Computed values

formula & space group & system & theory & remark & result & experiment \\
\hline
BaAg₂ intermetallic & Imma & same cell size and shape as BaZn₂ & HISS & - & calculated band gap Eg 0.00 eV & - \\
Ti₅Mn₃ intermetallic & P4/mmm & - & DFT-PBEsol & - & crystal density 6.130 g cm⁻³; mean distance to the closest neighbouring atom 2.513 angstrom; lattice parameter along the a axis 2.978 angstrom; lattice constant c 12.34 angstrom; average distance from the Ti site to its first coordination shell 2.724 angstrom & - \\
Sr2CoWO6 & Fm-3m & - & DFT-HSE06 & - & maximum local spin moment 2.720 Bohr magnetons & Sr2CoWO6 (P21/c): ordered moment = 2.35 μB (powder, for Co, 4 K, neutron diffraction) \\
Mg₄MnCd₃S₄Te₄ & Cm & ε_[010] = +3%, uniaxial & DFT-r2SCAN & - & lattice parameter along the a axis 13.93 angstrom; b 8.959 angstrom; lattice constant c 10.10 angstrom; crystal density 4.094 g cm⁻³; mean distance to the closest neighbouring atom 2.563 angstrom; shortest center-to-vertex distance in the Mg coordination polyhedron 2.439 angstrom & - \\
Hf₂SnS₅Se & P3m1 & ε_biax = +1.5% in the (0001) plane & rev-vdW-DF2 & - & average electron effective mass 0.55 mₑ & - \\
cadmium manganese oxide (Cd₂MnO₃) & P-3m1 & - & DFT-r2SCAN & - & mean density of states in a window of roughly ±0.2 eV centred on EF 0.192 states/eV per atom; DOS spin polarization near EF 94.33 %; maximum local spin moment 4.494 Bohr magnetons & - \\
RbIrSbO₆ & P312 & - & DFT-PBEsol & - & magnetic moment per atom 0.17 Bohr magnetons per atom & - \\
LiCa5Hg5Sn & Imm2 & on the lattice of LiCa5Zn5Sn & DFT-HSE06 & - & mean density of states in a window of roughly ±0.4 eV centred on EF 0.400 states/eV per atom & - \\
Mg₂Nb₂Sc intermetallic & I4/mmm & - & SevenNet-0 (machine-learned potential) & - & mean atomic volume 20.0 Å3/atom & - \\
WTeO₆ & P2/m & - & DFT-PBEsol & - & formation energy per atom -1.54 eV atom⁻¹ & - \\
TaVP₂O₁₀ & P4mm & - & DD-RSH-CAM & - & optical absorption threshold at 10 per micron 5.002 eV; reflectance at 589 nm 9.605 %; index of refraction n for 589 nm light 1.898; extinction coefficient at 589 nm 0.000; index of refraction n for 193 nm light 2.132; extinction coefficient at 193 nm 0.629 & - \\
Au₄Ga₃Bi₃ intermetallic & P3m1 & ε_biax = +1% in the (0001) plane & DFT-r2SCAN & - & lattice parameter along the a axis 4.498 angstrom; lattice constant c 13.50 angstrom; crystal density 11.40 g cm⁻³; mean distance to the closest neighbouring atom 2.738 angstrom; shortest center-to-vertex distance in the Bi coordination polyhedron 2.857 angstrom; maximum first-shell Bi–neighbour separation r_max 3.036 angstrom & - \\
SnSTe & F-43m & - & PET-OMAD-S (machine-learned potential) & - & polycrystalline shear modulus in the Voigt-Reuss-Hill approximation 12.88 GPa; Young's modulus E in the Hill approximation 34.69 GPa; c11 52.27 GPa; c12 30.45 GPa; c44 14.39 GPa; Poisson's ratio (Hill) 0.347 & - \\
beryllium copper gallium telluride (BeCuGaTe₃) & Cc & - & DFT-PBEsol & - & mean atomic volume 25.1 Å3/atom & - \\
Zr₅In₃ intermetallic & Cmmm & - & DFT-PBEsol & - & mean atomic volume 21.5 Å3/atom & - \\
Na2Pt3O4 & Immm & - & DFT (LDA) & - & mean atomic volume 12.1 Å3/atom & - \\
Mg₃Zn₃S₄Se₂ & P3m1 & - & DFT-r2SCAN & - & directionally averaged hole effective mass (harmonic mean) 0.484 mₑ & - \\
zirconium tantalum tin sulfide (ZrTaSnS₆) & Cm & ε_biax = -1% in the (001) plane & HSE06+D3(BJ) & - & calculated band gap Eg 0.00 eV & - \\
In₅SnSb₂AsTe & P1 & ε_biax = +1% in the (001) plane & DFT-r2SCAN & - & E_strain 1.386 meV/atom; half-trace of the in-plane stress tensor (compression negative) 0.656 GPa & - \\
In₂NbSbO₈ & P2 & - & LAK & doubtful & directionally averaged hole effective mass (harmonic mean) 2.077 mₑ & - \\
WSnS₂Se₂ & R3m & at 3 GPa & r2SCAN+D3(BJ) & - & mean atomic volume 20.2 Å3/atom & - \\
hafnium tin selenide (HfSnSe₄) & C2/m & - & RPA@r2SCAN & - & formation energy per atom -0.90 eV atom⁻¹ & - \\
C₆H₈N₂O₂ & P2₁/c & - & HSE06+D3(BJ) & - & lowest optical-branch frequency at the BZ center (negative for an imaginary mode) 40.46 cm-1 & - \\
lead sulfide (PbS) & P6₃mc & same cell size and shape as PbSe & LC-ωPBE & - & calculated band gap Eg 4.87 eV & unstrained PbS (Fm-3m): band gap = 0.42 eV (300 K) \\
CuInSeS & P1 & P1 site ordering, fraction of unlike pairs = 58% & DFT (LDA) & doubtful: it includes the strain energy of another functional's geometry & total-energy difference E − E(ordered Cc) 31.02 meV/atom & - \\
strontium calcium yttrium oxide (SrCaY₄O₈) & Amm2 & - & mBJ & - & calculated band gap Eg 4.50 eV & - \\
W₆PtAl intermetallic & Pm-3 & - & MACE-MPA-0 (machine-learned potential) & without LO-TO splitting & ω_max(Γ) 320 cm-1 & - \\
Ti₃Cu₄ intermetallic & I4/mmm & ε_[110] = -1.5%, uniaxial & DFT-PBEsol & - & mean density of states in a window of roughly ±0.2 eV centred on EF 0.541 states/eV per atom; DOS spin polarization near EF 2.65 %; maximum local spin moment 0.231 Bohr magnetons; E_strain 2.445 meV/atom; axial stress under uniaxial loading (tensile positive) -3.435 GPa & unstrained Ti3Cu4 (I4/mmm): ordered moment = 0.17 μB (single crystal, for Ti, 5 K, single-crystal neutron diffraction) \\
iron cobalt germanide (Fe₂CoGe) & P4/mmm & - & optPBE-vdW & - & formation energy per atom -0.07 eV atom⁻¹ & - \\
Ru₄CoPtAl₆ intermetallic & P4/mmm & - & PET-OMat-S (machine-learned potential) & - & lowest optical-branch frequency at the BZ center (negative for an imaginary mode) 61.48 cm-1 & - \\
K₂Au intermetallic & P6/mmm & - & DFT-HSE06 & - & calculated band gap Eg 0.00 eV & - \\
M-carbon (C) & C2/m & - & DFT-r2SCAN & - & mean atomic volume 5.9 Å3/atom & C (Fd-3m): volume = 5.67 Å³/atom (313 K, diffraction) \\